DFT results

DFT (r2SCAN) run on K2PdC2 (space group P-3m1) finished: effective mass of electrons = 0.39 m_0
PW91 run on KLaHf2O6 (space group Amm2), space group Cm before optimization finished: relative energy E_rel (reference: Amm2 structure) = 0.00 meV per atom
r²SCAN+D3(BJ) run on NbWMo2S8 (space group Imm2), +1% (010) biaxial strain finished: mean density of states in a window of roughly ±0.4 eV centred on EF = 0.208 states/eV per atom, E_strained − E_unstrained = 3.177 meV per atom, direction-averaged in-plane stress σip (positive for tension) = 2.737 GPa
PBE0@PBE run on ordered Sn0.25Si0.75C (space group P-43m), +1% strain applied along the [111] axis finished: calculated minimum direct band gap = 3.109 eV
DFT (r2SCAN) run on Au2In (space group P63/mmc) finished: density = 14.72 g/cm3, ⟨dNN⟩ = 2.806 angstrom, lattice parameter a = 4.801 angstrom, c = 5.751 angstrom, mean distance between the Au site and its first-shell neighbors = 3.041 angstrom
DFT-PBE run on tetragonal germanium dioxide, -0.8% strain applied along the [100] axis finished: directionally averaged hole effective mass (harmonic mean) = 1.371 m_0, E_strained − E_unstrained = 0.355 meV per atom, σ (uniaxial, tension positive) = -1.389 GPa
DFT-PBEsol run on PbCdSeTe (space group R3m), keeping the HgCdSeTe lattice finished: calculated energy band gap = 0.00 eV
DFT (r2SCAN) run on SBN50 (space group P2/m) finished: calculated energy band gap = 4.05 eV [lab value: Sr0.5Ba0.5Nb2O6 (tetragonal tungsten bronze, P4bm): band gap = 3.26 eV (ceramic, spectroscopic ellipsometry)]
DFT (LDA) run on Ca2SnGeF8 (space group P4mm) (remark: doubtful) finished: directionally averaged hole effective mass (harmonic mean) = 2.610 m_0
HSE06@PBE run on Ga2AlN3 (space group P63mc), -2% (10-10) biaxial strain finished: calculated minimum direct band gap = 4.009 eV [lab value: Ga2AlN3 (alloy, P63mc): band gap = 4.09 eV (film, photoluminescence peak)]
DFT (r2SCAN) run on AlBN2 (space group P-4m2), -1% (100) biaxial strain (remark: doubtful) finished: directionally averaged hole effective mass (harmonic mean) = 0.740 m_0
LAK run on MnCo2Ni (space group P4/mmm) finished: magnetization M = 1.91 Bohr magnetons per atom